Calculated properties

According to GGA-PBEsol, Ta₂NbVC₃ (R3m, #160) (external pressure of 10 GPa) has an a of 3.047 Å, a lattice parameter c of 29.24 Å, a density of 11.48 g cm⁻³, a ⟨dNN⟩ of 2.121 Å, a shortest bond length from V to its first coordination sphere of 2.006 Å and a longest V–neighbour distance in the first coordination sphere of 2.006 Å.
At the GGA-PBEsol level, La₂FeCoO₆ (C2/m, #12) (remark: doubtful) shows a configurational energy (P1̄ ordering taken as zero) of 13.99 meV atom⁻¹.
According to Stillinger-Weber (force field), wurtzite ZnSe (P63mc) has an elastic stiffness coefficient c44 of 25.08 GPa, a polycrystalline Poisson's ratio ν (Hill average) of 0.311, a polycrystalline longitudinal sound velocity of 4.333 km s⁻¹, a S-wave velocity of the polycrystalline material of 2.268 km s⁻¹ and a Debye temperature from elastic wave velocities of 266.5 K. Measurements on ZnSe (F-43m) find a Poisson's ratio of 0.298 (isotropic average of measured elastic constants), a longitudinal speed of sound of 4.27 km/s (298 K), a transverse speed of sound of 2.46 km/s and a Debye temperature of 276 K.
At the HSE06@PBE level, a 2D sheet of stannic selenide (+1.2% equibiaxial in-plane strain) shows a VBM depth below vacuum of 6.61 eV.